{"compound": "ordered Ga0.5Al0.5BN2", "space_group": "Cm", "method": "DFT-PBEsol", "longitudinal speed of sound in a polycrystal [km/s]": 10.46, "transverse speed of sound in a polycrystal [km/s]": 6.129, "elastic Debye temperature [K]": 1001}
{"compound": "GaAlAsP", "space_group": "Cm", "system": "+1.5% uniaxial strain along [100]", "method": "DFT-PBEsol", "volume [Å³ per atom]": 21.6}
{"compound": "B2 W0.5Mo0.5", "space_group": "Pm-3m", "system": "-1.5% [111] uniaxial strain", "method": "DFT (r2SCAN)", "density of states within about 0.2 eV of the Fermi level [states/eV per atom]": 0.483, "energy relative to the unstrained cell [meV/atom]": 4.164, "uniaxial stress, positive in tension [GPa]": -5.679}
{"compound": "PZO", "space_group": "P4mm", "system": "at the lattice parameters of PbTiO3", "method": "DFT-PBEsol", "remark": "without LO-TO splitting", "top optical phonon [cm⁻¹]": 728}
{"compound": "CdMgSe2", "space_group": "P3m1", "method": "PBEsol+D3(BJ)", "calculated band gap [eV]": 1.55}
{"compound": "GaAl2N3", "space_group": "Cmc21", "system": "-1.6% biaxial strain in the (001) plane", "experiment": "GaAl2N3 (alloy, P63mc): band gap = 4.87 eV (film, optical transmittance and reflectance)", "method": "DFT-PBEsol", "calculated smallest direct gap [eV]": 3.375}
{"compound": "HfO8Ti2V", "space_group": "Pm", "system": "+0.8% [100] uniaxial strain", "method": "DFT (LDA)", "largest spin moment on one atom [μB]": 0.936}
{"compound": "wurtzite InAs", "space_group": "P63mc", "method": "DFT-PBEsol", "lowest optical phonon at the zone centre (negative if imaginary) [cm⁻¹]": 36.55}
{"compound": "ordered GeS0.125Te0.875", "space_group": "Pmmm", "method": "DFT-PBEsol", "density [g/cm³]": 6.272, "mean distance to the nearest neighbour [Å]": 2.871, "lattice constant a [Å]": 4.136, "lattice constant b [Å]": 8.262, "lattice constant c [Å]": 11.67, "mean distance from the Ge site to its 6 nearest neighbours [Å]": 2.922}
{"compound": "ordered NiP0.5As0.5", "space_group": "C2/m", "method": "DFT-PBEsol", "energy of formation [eV per atom]": -0.42}
{"compound": "Co6FePt", "space_group": "P4/mmm", "system": "+0.75% (110) biaxial strain", "method": "revPBE", "density of states within about 0.2 eV of the Fermi level [states/eV per atom]": 1.136, "spin polarisation near the Fermi level [%]": -67.85, "largest spin moment on one atom [μB]": 2.535}
{"compound": "Na2V3S6Te", "space_group": "P-62m", "method": "DFT (r2SCAN)", "remark": "doubtful: the average over energy may be far from the value at the Fermi level itself, and can even change the other way", "density of states within about 0.4 eV of the Fermi level [states/eV per atom]": 0.417}
{"compound": "monoclinic barium bismuthate", "space_group": "C2/m", "system": "[100]–[010] shear strain: +3.38%", "method": "DFT (r2SCAN)", "mean distance to the nearest neighbour [Å]": 2.264, "longest distance from Ba to its first shell of neighbours [Å]": 2.995}
{"compound": "Ta2Si4C5", "space_group": "R-3m", "system": "at 1.5 GPa", "method": "rVV10", "volume [Å³ per atom]": 11.5}
{"compound": "Al2Ni", "space_group": "I4/mmm", "system": "+0.5% (001) biaxial strain", "method": "RPBE", "volume [Å³ per atom]": 13.7}
{"compound": "Fe2Co2Pd3", "space_group": "I4mm", "method": "EAM (force field)", "shear modulus (Hill average) [GPa]": 54.76, "Young's modulus (Hill average) [GPa]": 149.1, "elastic constant C11 [GPa]": 255.6, "elastic constant C12 [GPa]": 124.3, "elastic constant C13 [GPa]": 166.2, "elastic constant C33 [GPa]": 193.6}
{"compound": "SbTe", "space_group": "P-3m1", "method": "rVV10", "volume [Å³ per atom]": 33.9}
{"compound": "BaHg2SnSe4", "space_group": "I222", "method": "PET-OMat-S (machine-learned potential)", "bulk modulus [GPa]": 30}
{"compound": "PtSSe", "system": "two-dimensional crystal, ε_biax = +0.8% in plane", "method": "MS2", "remark": "doubtful", "electron affinity [eV]": 4.08}
{"compound": "As4Ba3I4P2", "space_group": "P3m1", "method": "DFT-PBEsol", "density of states within about 0.4 eV of the Fermi level [states/eV per atom]": 0.637}
{"compound": "MgO3Zn2", "space_group": "Cc", "system": "-4.5% [001] uniaxial strain", "method": "DFT-PBEsol", "lattice constant a [Å]": 9.719, "lattice constant b [Å]": 5.722, "lattice constant c [Å]": 5.865, "density [g/cm³]": 4.813, "mean distance to the nearest neighbour [Å]": 1.962, "shortest distance from Zn to its first shell of neighbours [Å]": 1.963}
{"compound": "sodium magnesium fluoride", "space_group": "Pm-3m", "experiment": "NaMgF3 (Pnma): volume = 11.15 Å³/atom (4 K, diffraction)", "method": "PBE+D3(BJ)", "volume [Å³ per atom]": 12.0}
{"compound": "B2CoFePd2", "space_group": "Fmm2", "system": "at the lattice parameters of FeCoNi2B2", "method": "DFT-PBEsol", "density of states within about 0.2 eV of the Fermi level [states/eV per atom]": 0.817, "spin polarisation near the Fermi level [%]": -36.02, "largest spin moment on one atom [μB]": 1.463}
{"compound": "HfS4Sn", "space_group": "P3m1", "method": "HSE06@PBE", "calculated band gap [eV]": 2.05}
{"compound": "Hf2O6PbSr", "space_group": "P4/mmm", "system": "at the lattice parameters of SrPbTi2O6", "method": "DFT (r2SCAN)", "remark": "doubtful", "mean electron mass [electron masses]": 0.80}
{"compound": "hexagonal diamond silicon", "method": "DFT-PBE", "elastic constant C33 [GPa]": 207.6, "elastic constant C44 [GPa]": 51.38}
{"compound": "AsErLaP", "space_group": "R3m", "method": "DFT-PBE", "lattice constant a [Å]": 4.200, "lattice constant c [Å]": 20.51, "density [g/cm³]": 6.552, "mean distance to the nearest neighbour [Å]": 2.925, "shortest distance from P to its first shell of neighbours [Å]": 2.890, "longest distance from P to its first shell of neighbours [Å]": 2.987}
{"compound": "Mg3ZnO4", "space_group": "P4/mmm", "system": "-3.6% uniaxial strain along [001]", "method": "GW (G₀W₀@PBE)", "calculated smallest direct gap [eV]": 5.526}
{"compound": "Mo4FeCoB4", "space_group": "P4/m", "system": "+1% biaxial strain in the (110) plane", "method": "DFT-PBE", "lattice constant c [Å]": 3.215, "density [g/cm³]": 8.522, "mean distance to the nearest neighbour [Å]": 2.126, "shortest distance from Co to its first shell of neighbours [Å]": 2.275, "longest distance from Co to its first shell of neighbours [Å]": 2.301, "strain normal to the (110) plane [%]": -0.710}
{"compound": "ordered Rb0.5Li0.5H", "space_group": "P4/mmm", "method": "PBE+SOC", "lowest optical phonon at the zone centre (negative if imaginary) [cm⁻¹]": -539.0}
{"compound": "ZnCd3S3Se", "space_group": "P1", "method": "HSE06@PBE", "calculated band gap [eV]": 1.99}
{"compound": "Ge2SiN4", "space_group": "Cc", "method": "DFT-PBEsol", "calculated smallest direct gap [eV]": 2.694}